Simulation summary

Within PET-MAD-S 1.6 (machine-learned potential), tetragonal SnP (-3% (001) biaxial strain) (remark: without LO-TO splitting) is found to have a highest Γ-point phonon frequency of 289 1/cm. the Os-Fe-Sn compound Os$_2$FeSn [#225] was studied in LDA (remark: without LO-TO splitting), where its highest Γ-point phonon frequency equals 221 1/cm. Cd$_2$GeSiO$_6$ [#146] was studied in r²SCAN (remark: without LO-TO splitting), where its highest Γ-point phonon frequency equals 746 1/cm. Within SevenNet-l3i5 (machine-learned potential), strontium magnesium germanide (SrMgGe) [#216] (remark: without LO-TO splitting) is found to have a highest Γ-point phonon frequency of 178 1/cm. Within MACE-MPA-0 (machine-learned potential), strontium aluminum tin oxide (SrAl$_2$SnO$_6$) [#123] (remark: without LO-TO splitting) is found to have a highest Γ-point phonon frequency of 709 1/cm. Within PBE+D3(BJ), In$_4$Se$_3$S [#156] (remark: without LO-TO splitting) is found to have a highest Γ-point phonon frequency of 260 1/cm. potassium tantalum bismuth oxide (K$_2$TaBiO$_6$) [#123] was studied in MACE-MPA-0 (machine-learned potential) (remark: without LO-TO splitting), where its highest Γ-point phonon frequency equals 690 1/cm. Within PET-OMat-S (machine-learned potential), MoLaCdTlO$_6$ [#216] (remark: without LO-TO splitting) is found to have a highest Γ-point phonon frequency of 797 1/cm. Ba [P63/mmc] was studied in PBE (remark: without LO-TO splitting), where its highest Γ-point phonon frequency equals 70 1/cm. barium tantalum titanium oxide (Ba$_3$TaTi$_2$O$_9$) [#123] was studied in SevenNet-l3i5 (machine-learned potential) (remark: without LO-TO splitting), where its highest Γ-point phonon frequency equals 586 1/cm. the Al-Cu compound AlCu [#221] (lattice parameters set to TiCu values) was studied in PET-OMAD-S (machine-learned potential) (remark: without LO-TO splitting), where its highest Γ-point phonon frequency equals 206 1/cm. monoclinic ZrO$_2$ was studied in PBEsol (remark: doubtful; without LO-TO splitting), where its highest Γ-point phonon frequency equals 736 1/cm. In experiments on it, the highest zone-centre phonon is 757 cm⁻¹ (monoclinic, highest Raman-active mode, Raman spectroscopy). cubic CaZrO3 [Pm-3m] was studied in PET-OMAD-S (machine-learned potential) (remark: without LO-TO splitting), where its highest Γ-point phonon frequency equals 598 1/cm. A two-dimensional structure of molybdenum telluride (MoTe$_2$) was studied in LDA (remark: without LO-TO splitting), where its highest Γ-point phonon frequency equals 299 1/cm. Within PET-MAD-S 1.6+D3(BJ) (machine-learned potential), InSbSeTe$_2$ [#160] (remark: without LO-TO splitting) is found to have a highest Γ-point phonon frequency of 188 1/cm. Within LDA, PbSnO2 [P4mm] (+1.2% biaxial strain in the (001) plane) (remark: without LO-TO splitting) is found to have a highest Γ-point phonon frequency of 434 1/cm. α-cristobalite SiO$_2$ (uniaxial [001] strain of +2%, laterally clamped) was studied in Tersoff (force field) (remark: without LO-TO splitting), where its highest Γ-point phonon frequency equals 1227 1/cm. Measurements on unstrained SiO2 (P41212) find a highest zone-centre phonon of 1196 cm⁻¹ (powder, infrared spectroscopy). Within rev-vdW-DF2, alpha-PbO [#129] (remark: without LO-TO splitting) is found to have a highest Γ-point phonon frequency of 396 1/cm. Within r²SCAN, Zr$_2$CN [#123] (remark: without LO-TO splitting) is found to have a highest Γ-point phonon frequency of 509 1/cm. barium indium niobium oxide (Ba$_2$InNbO$_6$) [#123] (+1% (001) biaxial strain) was studied in SevenNet-l3i5 (machine-learned potential) (remark: without LO-TO splitting), where its highest Γ-point phonon frequency equals 726 1/cm. Within PBEsol, tin lanthanum niobium oxide (Sn$_2$LaNbO$_6$) [#225] (remark: without LO-TO splitting) is found to have a highest Γ-point phonon frequency of 836 1/cm. AlCu$_2$Mn Heusler alloy [#225] was studied in r²SCAN (remark: without LO-TO splitting), where its highest Γ-point phonon frequency equals 281 1/cm. aluminum gallium phosphide (Al$_3$GaP$_4$) [#215] was studied in PBEsol (remark: without LO-TO splitting), where its highest Γ-point phonon frequency equals 434 1/cm. scandium platinum antimonide (Sc$_5$PtSb$_3$) [#193] was studied in MACE-MPA-0 (machine-learned potential) (remark: without LO-TO splitting), where its highest Γ-point phonon frequency equals 227 1/cm. Within PBE, NiAs-type MnSe (+0.5% [1$\bar{1}$00] uniaxial strain) (remark: without LO-TO splitting) is found to have a highest Γ-point phonon frequency of 194 1/cm. Within PBEsol, a two-dimensional structure of C (+1% in-plane uniaxial strain perpendicular to the shortest lattice vector) (remark: without LO-TO splitting) is found to have a highest Γ-point phonon frequency of 1569 1/cm. Within SevenNet-0 (machine-learned potential), titanium hafnium niobium oxide (TiHf$_2$NbO$_8$) [#47] (remark: without LO-TO splitting) is found to have a highest Γ-point phonon frequency of 720 1/cm. zinc-blende BP [#216] (uniaxial [111] strain of -1.5%, laterally clamped) was studied in PBEsol (remark: without LO-TO splitting), where its highest Γ-point phonon frequency equals 834 1/cm. As measured, unstrained BP (zinc blende, F-43m) has a highest zone-centre phonon of 794 cm⁻¹ (300 K, Raman scattering). Within PET-OMat-S (machine-learned potential), cadmium mercury zinc telluride (CdHgZn$_2$Te$_4$) [#82] (remark: without LO-TO splitting) is found to have a highest Γ-point phonon frequency of 167 1/cm. Within PET-OMAD-S (machine-learned potential), LiAu2As2 [I4/mmm] (remark: without LO-TO splitting) is found to have a highest Γ-point phonon frequency of 267 1/cm. zinc-blende AlAs [F-43m] (-4.5% biaxial strain in the (110) plane, other dimensions held) was studied in PBEsol (remark: without LO-TO splitting), where its highest Γ-point phonon frequency equals 393 1/cm. Experiment gives unstrained AlAs (zinc blende, F-43m) a highest zone-centre phonon of 363 cm⁻¹ (Raman). potassium barium ruthenium oxide (KBa$_3$Ru$_2$O$_9$) [#194] was studied in PBE (remark: without LO-TO splitting), where its highest Γ-point phonon frequency equals 748 1/cm.